Ga5N2As3 (I-4m2) by DFT-LDA → average volume per atom 17.1 A^3/atom
Ba2CuO2Se (P4/mmm) by r²SCAN → average volume per atom 20.1 A^3/atom
ZrHf5O6 (P-6), under +4.5% shear between [1-100] and [0001] by HISS (remark: doubtful) → calculated band gap Eg 0.29 eV
Ga2Ir2La (I4/mmm) by GGA-PBEsol → in-plane ρ0 × λ (⊥ c) 21.96 10⁻¹⁶ Ω m², ρ0λ along c 7.920 10⁻¹⁶ Ω m², Poisson's ratio (Voigt–Reuss–Hill average) 0.314, polycrystalline longitudinal elastic wave velocity vl 4.197 km/s, transverse acoustic velocity vT in polycrystalline form 2.186 km/s, elastic Debye temperature θD 276.1 K
AlCuFe (P4/nmm) by optB88-vdW → calculated band gap Eg 0.00 eV
Ti6Nb2MoNi3 (Cmmm) by BLYP → near-Fermi-level density of states (DOS, window half-width ≈ 0.4 eV) 1.101 states/eV per atom
PbSnGe2Si8 (P1) by PET-OMat-S (machine-learned potential) → ΔEf 0.12 eV/atom
strontium orthosilicate (Fddd) by AK13 → average electron effective mass 0.87 m₀
CuPtLa2C (P4/mmm) by HISS → average volume per atom 22.3 A^3/atom
RuAsO4 (I41md) by PET-OMat-S (machine-learned potential) → modulus of rigidity (Hill average) 102.2 GPa, E_VRH 250.4 GPa, elastic modulus C11 353.9 GPa, elastic modulus C12 -0.15 GPa, elastic modulus C13 68.10 GPa, elastic modulus C33 398.4 GPa
ZnCdMg2O4 (Cm), (001) biaxial strain, ε = +1% by r2SCAN+D3(BJ)-ATM → εs 7.6
SrBaC4 (P-1) by r2SCAN+D3(BJ)-ATM (remark: doubtful) → hole effective mass mh* harmonically averaged over directions 4.149 m₀
CuCaF6 (R-3), (0001) biaxial strain, ε = -0.8% by r²SCAN (remark: doubtful: two programs disagree under PBEsol) → a-axis lattice constant 4.976 Å
AlNbTi6C4 (P-6m2) by GGA-PBEsol → elastic modulus C33 308.2 GPa, elastic modulus C44 44.23 GPa, Poisson's ratio (Voigt–Reuss–Hill average) 0.306, polycrystalline longitudinal elastic wave velocity vl 7.428 km/s, transverse acoustic velocity vT in polycrystalline form 3.927 km/s, elastic Debye temperature θD 562.5 K
rhombohedral bismuth selenide (R-3m) by HSE06+D3(BJ) → average volume per atom 27.3 A^3/atom; vs lab value: volume 28.38 Å³/atom (diffraction)
Zn6Au2CuNb3 (Cmmm), -3.6% [010] uniaxial strain, lateral dimensions fixed by optB88-vdW → near-Fermi-level density of states (DOS, window half-width ≈ 0.4 eV) 0.404 states/eV per atom